{"formula": "Mg3V2O8 (magnesium orthovanadate)", "sg": "No. 64", "case": "ε_[001] = +2.4%, uniaxial", "xc": "PBE0", "calculated band gap [eV]": 5.7, "experimental value": "unstrained Mg3V2O8 (Cmce): optical gap = 3.85 eV (fundamental absorption boundary, optical absorption)"}
{"formula": "Ag2HgS2Se2Sn", "sg": "No. 42", "xc": "TASK", "calculated band gap [eV]": 0.5}
{"formula": "AsB4PSb2", "sg": "No. 25", "case": "at a pressure of 4 GPa", "xc": "rSCAN", "calculated band gap [eV]": 0.3}
{"formula": "CN2Nb3V", "sg": "No. 71", "xc": "HSE06", "calculated band gap [eV]": 0.0}
{"formula": "O6ScSr2Ta", "sg": "No. 87", "xc": "WC", "calculated band gap [eV]": 3.4}
{"formula": "AlB3P4", "sg": "No. 8", "case": "+1.6% biaxial strain in (010), no Poisson relaxation", "xc": "HSE06", "calculated band gap [eV]": 1.2}
{"formula": "ZrRhBi", "sg": "F-43m", "xc": "QSGW", "calculated band gap [eV]": 1.4}
{"formula": "ordered WTiGe0.5Si3.5", "sg": "No. 99", "xc": "HSEsol", "calculated band gap [eV]": 0.0}
{"formula": "zinc-blende GaSb", "sg": "F-43m", "xc": "LAK", "calculated band gap [eV]": 0.2, "experimental value": "band gap = 0.8 eV (80 K, optical absorption edge)"}
{"formula": "AlIn2N3", "sg": "No. 186", "xc": "GW (G0W0@r2SCAN)", "calculated band gap [eV]": 1.4}
{"formula": "BCl2O3RbZn2", "sg": "No. 155", "xc": "GW (G0W0@r2SCAN)", "calculated band gap [eV]": 6.5, "experimental value": "optical gap = 6.26 eV (UV absorption)"}
{"formula": "ordered Cd0.25Zn0.75Se", "sg": "No. 115", "case": "-0.75% isotropic strain within the (110) plane", "xc": "HSE06", "calculated band gap [eV]": 2.0, "experimental value": "Cd0.25Zn0.75Se (alloy, F-43m): band gap = 2.46 eV (film, 15 K, photoluminescence)"}
{"formula": "Br3Cl2NbRb2Se", "sg": "No. 42", "xc": "HSE06", "calculated band gap [eV]": 2.4}
{"formula": "orthorhombic BaSi2", "sg": "Pnma", "case": "+0.5% uniaxial strain along [001]", "xc": "DD-r2SCANH", "calculated band gap [eV]": 1.4, "experimental value": "unstrained BaSi2 (orthorhombic BaSi2 type, Pnma): band gap = 1.3 eV (300 K, indirect)"}
{"formula": "NiRe2O8 (nickel(II) perrhenate)", "sg": "No. 164", "case": "+3% isotropic strain within the (0001) plane", "xc": "GW (G0W0@r2SCAN)", "calculated band gap [eV]": 5.0}
{"formula": "Ag4BiSn", "sg": "No. 123", "xc": "r2SCAN+SOC", "calculated band gap [eV]": 0.0}